{"compound": "MoS2", "system": "sheet, -1% biaxial strain in its plane", "method": "r²SCAN", "work function φ [eV]": 5.92}
{"compound": "NiHgSi4", "space_group": "P4/mmm", "system": "at 6 GPa", "method": "GGA-PBEsol", "mean density of states in a window of roughly ±0.2 eV centred on E_F [states/eV per atom]": 0.428}
{"compound": "silver aluminum telluride (AgAlTe2)", "space_group": "P-3m1, No. 164", "system": "under biaxial strain of +3% in the (0001) plane", "method": "GGA-PBE", "cell parameter a [Å]": 4.192, "cell parameter along the c axis [Å]": 6.866, "crystallographic density D_x [g/cm³]": 6.199, "average nearest-neighbor distance ⟨d_NN⟩ [Å]": 2.928, "shortest Al nearest-neighbour distance [Å]": 2.887, "longest Al–X distance (X = first-shell neighbor) [Å]": 2.887}
{"compound": "niobium nitride (NbN)", "space_group": "Fm-3m, No. 225", "method": "GGA-PBE", "remark": "without LO-TO splitting", "highest-frequency Γ mode without LO–TO splitting [cm⁻¹]": 378}
{"compound": "VTa3O10", "space_group": "Pm, No. 6", "system": "(001) in-plane biaxial strain of +2%, no out-of-plane cell relaxation", "method": "GGA-PBE", "average nearest-neighbor distance ⟨d_NN⟩ [Å]": 1.858, "shortest V nearest-neighbour distance [Å]": 1.604, "longest V–X distance (X = first-shell neighbor) [Å]": 1.772}
{"compound": "InGa7Se7S", "space_group": "P3m1", "system": "+1% uniaxial strain along [11-20]", "method": "PBE+D3(BJ)", "hole effective mass (harmonic mean over directions) [m_e]": 0.214, "E_strained − E_unstrained [meV/atom]": 0.589, "uniaxial stress (tension positive) [GPa]": 0.792}
{"compound": "ZnCo3F8", "space_group": "P2/m, No. 10", "method": "HSE03", "remark": "doubtful: the run may have ended in a false, metastable or unconverged electronic or spin state", "computed VBM–CBM gap [eV]": 4.25}
{"compound": "Bi2Ag3SbO6", "space_group": "P-3m1, No. 164", "method": "GGA-PBE", "mean density of states in a window of roughly ±0.4 eV centred on E_F [states/eV per atom]": 0.121}
{"compound": "Mo3WS8", "space_group": "P-6m2, No. 187", "method": "PET-OMat-S+D3(BJ) (machine-learned potential)", "remark": "without LO-TO splitting", "highest-frequency Γ mode without LO–TO splitting [cm⁻¹]": 462}
{"compound": "β-LiAl", "space_group": "Fd-3m", "system": "+1.5% biaxial strain in the (001) plane, other dimensions held", "method": "revPBE", "lowest zone-centre optic mode frequency (negative when imaginary) [cm⁻¹]": 257.2}
{"compound": "ReWS4", "space_group": "P-6m2, No. 187", "system": "under an applied pressure of 1 GPa", "method": "rVV10", "magnetization M [μB per atom]": 0.08}
{"compound": "VMnCs2F8", "space_group": "P2/c, No. 13", "method": "PBE+U", "atomic volume [Å3/atom]": 17.6}
{"compound": "SnHf2S3Se3", "system": "2D sheet, under an in-plane biaxial strain of -3%", "method": "r²SCAN", "average nearest-neighbor distance ⟨d_NN⟩ [Å]": 2.564, "separation of the outermost nuclei along the surface normal [Å]": 3.451, "shortest Hf nearest-neighbour distance [Å]": 2.501, "longest Hf–X distance (X = first-shell neighbor) [Å]": 2.648}
{"compound": "WZr2SiO8", "space_group": "R3m, No. 160", "method": "WC", "remark": "doubtful: the average over energy may be far from the value at the Fermi level itself, and can even change the other way", "mean density of states in a window of roughly ±0.4 eV centred on E_F [states/eV per atom]": 0.326}
{"compound": "delafossite CuPrO2", "system": "-1% axial strain in the [1-100] direction", "method": "GGA-PBE", "spin polarization near the Fermi level [%]": 100, "largest atomic spin magnetic moment [μB]": 1.899, "uniaxial stress (tension positive) [GPa]": -0.848}
{"compound": "cadmium telluride (CdTe)", "system": "+3.6% uniaxial deformation along [001], cell otherwise fixed", "method": "PET-OMat-S+D3(BJ) (machine-learned potential)", "remark": "without LO-TO splitting", "highest-frequency Γ mode without LO–TO splitting [cm⁻¹]": 134, "measured": "unstrained CdTe (F-43m): highest zone-centre phonon = 141 cm⁻¹ (Raman scattering)"}
{"compound": "Fe21Ca2B6", "space_group": "Fm-3m, No. 225", "method": "GGA-PBE", "atomic volume [Å3/atom]": 10.9}
{"compound": "Ga2SbAsSe3Te3", "system": "2D sheet", "method": "LDA", "remark": "doubtful", "VBM depth below vacuum [eV]": 5.36}
{"compound": "Ni2KO3", "space_group": "C2/m, No. 12", "method": "PBE+U", "atomic volume [Å3/atom]": 15.7}
{"compound": "Zn5FeEu3", "space_group": "R-3, No. 148", "method": "PBE+U", "largest atomic spin magnetic moment [μB]": 6.790}
{"compound": "HfSiC2", "space_group": "P3m1, No. 156", "system": "under biaxial strain of +1.5% in the (0001) plane", "method": "HSE06@PBE", "computed E_g^dir [eV]": 1.700}
{"compound": "Pb3SnTi2O9", "space_group": "P4/mmm", "method": "HSE", "computed VBM–CBM gap [eV]": 2.92}
{"compound": "GeSiO4", "space_group": "P-6m2, No. 187", "system": "under an applied pressure of 4 GPa", "method": "r²SCAN", "atomic volume [Å3/atom]": 18.2}
{"compound": "In2Sc2YN5", "space_group": "R3m, No. 160", "system": "+1.5% axial strain in the [1-100] direction", "method": "GGA-PBE", "atomic volume [Å3/atom]": 12.9}